DFT results

1. rhombohedral MgZnSi₂O₆ in R3, No. 146: MACE-MPA-0 (machine-learned potential) average volume per atom 9.2 Å³ per atom
2. Sr2NF, (11-20) film, about 8 Å thick ({110} on the underlying cubic axes): PBEsol calculated minimum direct band gap 0.610 eV
3. cubic InAs in F-43m, No. 216: MACE-MPA-0 (machine-learned potential) average volume per atom 29.7 Å³ per atom; vs expt.: volume = 27.79 Å³/atom (diffraction)
4. NiClBr in R3m, sheet, 2 layers: r²SCAN (remark: doubtful) ionization energy 6.24 eV